DFT results

At the GGA-PBEsol level, In5PAs4 (R3m) shows an average volume per atom of 27.7 Å3/atom.
According to rev-vdW-DF2, ordered Si0.5Ge0.5O2 (P-4m2, No. 115) has an average volume per atom of 11.2 Å3/atom.
According to SevenNet-0 (machine-learned potential), Au2MnBa (P4/mmm, No. 123) (-0.5% (110) biaxial strain) has an average volume per atom of 24.5 Å3/atom.
At the GGA-PBEsol level, W3Nb (Cmmm, No. 65) shows an average volume per atom of 16.1 Å3/atom.
According to GGA-PBEsol, CoCu3 (P4/mmm) has an average volume per atom of 11.2 Å3/atom.
In the lab, unstrained SiO2 (P3121) shows a volume of 12.56 Å³/atom (diffraction). According to MACE-MPA-0+D3(BJ) (machine-learned potential), SiO2 (C2, No. 5) ([010] axis strained uniaxially by -2%) has an average volume per atom of 17.1 Å3/atom.
According to r²SCAN, B4PAsSb2 (P3m1, No. 156) has an average volume per atom of 15.4 Å3/atom.
According to SevenNet-l3i5 (machine-learned potential), ordered PtGe0.25Si0.75 (Pmn2_1, No. 31) (+2.4% (010) biaxial strain) has an average volume per atom of 16.1 Å3/atom.